Simulation summary

KNa2Au3P2 in R-3m, neutral Na vacancy, 32-atom cell by HSE06 hybrid DFT -> computed largest gap near EF 0.845 eV, computed energy of the lowest unoccupied state relative to the highest occupied state 0.000 eV
TiZn2O4 in #74, neutral V_Ti, 28-atom supercell by DD-RSH-CAM (remark: doubtful) -> computed largest gap near EF 0.995 eV; vs observed: undoped TiZn2O4 (cubic inverse spinel, Fd-3m): optical gap 3.44 eV (direct Tauc plot, phase assigned within multiphase powder, diffuse reflectance Tauc plot)
Ge9Si7 in #160 by r2SCAN meta-GGA -> computed largest gap near EF 0.590 eV, computed energy of the lowest unoccupied state relative to the highest occupied state 0.590 eV
TiHf3Pb4O12 in #6, Sn_Pb (site 3 of 3), 1 out of 8 by DD-r²SCANH -> computed largest gap near EF 3.988 eV, computed energy of the lowest unoccupied state relative to the highest occupied state 3.988 eV
chalcopyrite ZnSnP2 in I-42d, Mg substituting for Sn, 1 in 10 by OFR2 (remark: doubtful: the moment doesn't fit the electron count, so bands are partly filled on this k-mesh) -> computed largest gap near EF 0.939 eV, computed energy of the lowest unoccupied state relative to the highest occupied state 0.000 eV; vs observed: undoped ZnSnP2 (I-42d): band gap 1.68 eV
ZnTa2O6 in P42/mnm, Ni substituting for Zn, 1 in 4 by TASK -> computed largest gap near EF 2.441 eV, computed energy of the lowest unoccupied state relative to the highest occupied state 2.441 eV; vs observed: undoped ZnTa2O6 (Pbcn): band gap 4.36 eV
NbBr2I2 in Immm, Se substituting for Br, 1 in 12 by HSE06+D3(BJ) -> computed largest gap near EF 1.541 eV, computed energy of the lowest unoccupied state relative to the highest occupied state 1.541 eV, net spin magnetization integrated over the cell 1 μB, largest local spin magnetic moment μ_spin 0.660 μB
TaNa2CsS4 in #121, Cd_Na, 1 out of 8 by RS-DDH -> computed largest gap near EF 2.688 eV, computed energy of the lowest unoccupied state relative to the highest occupied state 1.167 eV, net spin magnetization integrated over the cell 1 μB, largest local spin magnetic moment μ_spin 0.218 μB
Pt4SnS10 in #12, neutral V_S (site 1 of 5), 30-atom supercell by HSE06+D3(BJ) -> computed largest gap near EF 0.620 eV, computed energy of the lowest unoccupied state relative to the highest occupied state 0.620 eV
VNbO5 in #62 by LDA+U -> computed largest gap near EF 2.009 eV, computed energy of the lowest unoccupied state relative to the highest occupied state 2.009 eV
CsGeO6I in #149, neutral F_i, 27-atom supercell by TASK -> computed largest gap near EF 3.689 eV, computed energy of the lowest unoccupied state relative to the highest occupied state 0.000 eV
EuRbAsS3 in #14, neutral Rb_i, 24-atom supercell by HISS -> computed largest gap near EF 1.343 eV, computed energy of the lowest unoccupied state relative to the highest occupied state 0.910 eV, net spin magnetization integrated over the cell 27 μB, largest local spin magnetic moment μ_spin 6.907 μB; vs observed: undoped EuRbAsS3 (P21/c): band gap 2.0 eV
CuAu-ordered CuInS2 in P-4m2, Ti substituting for In, 1 in 8 by HSE06 hybrid DFT (remark: doubtful) -> computed largest gap near EF 1.352 eV; vs observed: undoped CuInS2 (I-42d): band gap 1.55 eV (bulk)
SrNaAs in #216 by HSE06 hybrid DFT -> computed largest gap near EF 1.991 eV, computed energy of the lowest unoccupied state relative to the highest occupied state 1.991 eV
Cd5MgSeTe5 in #6, P_Se, 1 out of 4 by N12 -> computed largest gap near EF 0.797 eV, computed energy of the lowest unoccupied state relative to the highest occupied state 0.000 eV
InCuSiO4 in #74, Bi_Si, 1 out of 6 by optB88-vdW (remark: doubtful) -> computed largest gap near EF 0.265 eV